{"compound": "Ca2HfZrO6", "space_group": "P4/mmm", "method": "PBEsol", "remark": "doubtful", "hole conductivity effective mass (directional harmonic mean) [m₀]": 1.267}
{"compound": "defect chalcopyrite zinc gallium selenide", "method": "PBEsol", "hole conductivity effective mass (directional harmonic mean) [m₀]": 0.262}
{"compound": "GeSi2N4", "space_group": "Pm", "system": "uniaxial ε_[001] = -3%, ε⊥ = 0", "method": "PBE", "hole conductivity effective mass (directional harmonic mean) [m₀]": 1.114, "σ_uniaxial (tensile > 0) [GPa]": -10.74}
{"compound": "InGaAl2O6", "space_group": "Cm", "method": "r2SCAN+rVV10", "hole conductivity effective mass (directional harmonic mean) [m₀]": 4.996}
{"compound": "Mg2GeZn2O5", "space_group": "R3m", "system": "same cell size and shape as Mg2CdZn2O5", "method": "PBE", "hole conductivity effective mass (directional harmonic mean) [m₀]": 3.841}
{"compound": "InGaAl2N4", "space_group": "P-42m", "method": "PBEsol", "hole conductivity effective mass (directional harmonic mean) [m₀]": 0.482}
{"compound": "SnGeO4", "space_group": "Pmn21", "system": "+2% equibiaxial strain in (010), other strain components zero", "method": "PBE", "remark": "doubtful: the gap is so narrow that the bands may be inverted", "hole conductivity effective mass (directional harmonic mean) [m₀]": 1.968}
{"compound": "molybdenum disulphide", "system": "2D form, uniaxial strain of +3% parallel to the shortest primitive vector", "method": "PBE", "hole conductivity effective mass (directional harmonic mean) [m₀]": 2.405, "strain energy Es [meV atom⁻¹]": 8.910, "uniaxial stress (tension positive) [N/m]": 3.260}
{"compound": "cubic perovskite rubidium cadmium fluoride", "method": "PBE", "remark": "doubtful", "hole conductivity effective mass (directional harmonic mean) [m₀]": 0.990}
{"compound": "MnGe3SSe3", "space_group": "R3m", "method": "r2SCAN", "hole conductivity effective mass (directional harmonic mean) [m₀]": 0.068, "maximum local spin moment [μB]": 4.388}
{"compound": "Ge3SiO8", "space_group": "P2/m", "system": "at 10 GPa", "method": "vdW-DF-C09", "hole conductivity effective mass (directional harmonic mean) [m₀]": 1.237}
{"compound": "ScGa5N6", "space_group": "Cm", "method": "PBE", "remark": "doubtful", "hole conductivity effective mass (directional harmonic mean) [m₀]": 1.221}
{"compound": "InGa2Al3N6", "space_group": "P3m1", "system": "+3.38% shear strain between [1-100] and [0001]", "method": "PBEsol", "hole conductivity effective mass (directional harmonic mean) [m₀]": 0.669, "strain energy Es [meV atom⁻¹]": 3.378, "tangential stress [GPa]": 2.762}
{"compound": "HfSiC2", "space_group": "P63mc", "method": "PBE+SOC", "hole conductivity effective mass (directional harmonic mean) [m₀]": 0.422}
{"compound": "Al2PAs", "space_group": "Cm", "method": "PBE", "hole conductivity effective mass (directional harmonic mean) [m₀]": 0.292, "isotropic shear modulus μ (Hill approximation) [GPa]": 43.35, "VRH Young's modulus [GPa]": 109.0}
{"compound": "ScAlN2", "space_group": "P3m1", "method": "LAK", "hole conductivity effective mass (directional harmonic mean) [m₀]": 3.024}
{"compound": "WMoSe2Te2", "space_group": "Cm", "system": "+2.4% [010] uniaxial strain", "method": "GLLB-SC", "hole conductivity effective mass (directional harmonic mean) [m₀]": 1.370}
{"compound": "Mo2SeS3", "system": "sheet, +0.8% uniaxial strain along a shortest lattice vector", "method": "PW91", "hole conductivity effective mass (directional harmonic mean) [m₀]": 0.593}
{"compound": "beta-chromium(III) phosphate", "method": "r2SCAN", "remark": "not the ground state", "hole conductivity effective mass (directional harmonic mean) [m₀]": 2.223, "maximum local spin moment [μB]": 2.862, "experimental value": "ordered moment = 2.55 μB (for Cr, give or take 0.1, at 5 K, by neutron diffraction, on a powder)"}
{"compound": "bismuth selenoiodide", "space_group": "Pnma", "method": "LDA", "hole conductivity effective mass (directional harmonic mean) [m₀]": 0.912}
{"compound": "TaNbO5", "space_group": "Pmn21", "method": "PBEsol", "hole conductivity effective mass (directional harmonic mean) [m₀]": 2.170}
{"compound": "RbLiCd2Cl6", "space_group": "P4/mmm", "system": "at 3 GPa", "method": "BLYP", "remark": "doubtful", "hole conductivity effective mass (directional harmonic mean) [m₀]": 0.631}
{"compound": "GaAl3N4", "space_group": "Pm", "system": "+3.6% [100]/[010] shear strain", "method": "PBEsol", "hole conductivity effective mass (directional harmonic mean) [m₀]": 0.726, "strain energy Es [meV atom⁻¹]": 4.475, "tangential stress [GPa]": 3.727}
{"compound": "Al2PCl2Br", "space_group": "P2/m", "method": "rev-vdW-DF2", "hole conductivity effective mass (directional harmonic mean) [m₀]": 1.229}
{"compound": "ScGaAl2O6", "space_group": "R3", "method": "revPBE", "remark": "doubtful", "hole conductivity effective mass (directional harmonic mean) [m₀]": 1.213}
{"compound": "Zr3Si5C8", "space_group": "P3m1", "method": "r2SCAN", "hole conductivity effective mass (directional harmonic mean) [m₀]": 0.389}
{"compound": "Li2In2SiGe3O12", "space_group": "P1", "method": "RPBE", "hole conductivity effective mass (directional harmonic mean) [m₀]": 2.836}
{"compound": "Pb2ZrHfO6", "space_group": "R3m", "system": "-0.8% uniaxial strain along [0001]", "method": "WC", "hole conductivity effective mass (directional harmonic mean) [m₀]": 0.833}
{"compound": "In3AlN4", "space_group": "P3m1", "method": "LDA", "remark": "doubtful: the gap is so narrow that the bands may be inverted", "hole conductivity effective mass (directional harmonic mean) [m₀]": 0.121}
{"compound": "MgBiVO5", "space_group": "P21/c", "system": "+2.4% biaxial strain in the (001) plane, other dimensions held", "method": "PBEsol", "remark": "doubtful", "hole conductivity effective mass (directional harmonic mean) [m₀]": 2.148}
{"compound": "c-boron phosphide", "method": "GFN1-xTB (tight binding)", "hole conductivity effective mass (directional harmonic mean) [m₀]": 0.238}
{"compound": "Cd3MgSn2O8", "space_group": "Pm", "system": "-1% biaxial strain in the (100) plane", "method": "PBEsol", "remark": "doubtful", "hole conductivity effective mass (directional harmonic mean) [m₀]": 2.715}